Computed values

Within GGA-PBEsol, Ga5InSb6 in R3 (-1% biaxial strain in the (0001) plane) is found to have an atomic volume of 29.0 Å³/atom. Experiment gives RuNb (P4/mmm) a volume of 15.88 Å³/atom (diffraction). Within GGA-PBEsol, RuNb in Cmcm is found to have an atomic volume of 15.8 Å³/atom. In experiments on SnSr2 (Pnma) at ambient pressure, the volume is 37.95 Å³/atom (diffraction). SnSr2 in Fm-3m (at 8 GPa) was studied in PET-MAD-S 1.6 (machine-learned potential), where its atomic volume equals 34.4 Å³/atom. Measurements on Li (P63/mmc) find a volume of 21.34 Å³/atom (78 K, diffraction). hexagonal close-packed Li was studied in BLYP, where its atomic volume equals 19.9 Å³/atom. BiCa2Sb2 in Immm was studied in rMS-RPBEl, where its atomic volume equals 31.2 Å³/atom. TaFe2Rh in I4/mmm was studied in MACE-MPA-0 (machine-learned potential), where its atomic volume equals 13.9 Å³/atom. CoGe2 in Fm-3m was studied in GGA-PBEsol, where its atomic volume equals 14.5 Å³/atom. Measurements on SnSe2 (P-3m1) find a volume of 25.74 Å³/atom (diffraction). Within optPBE-vdW, SnSe2 in R3m is found to have an atomic volume of 26.0 Å³/atom.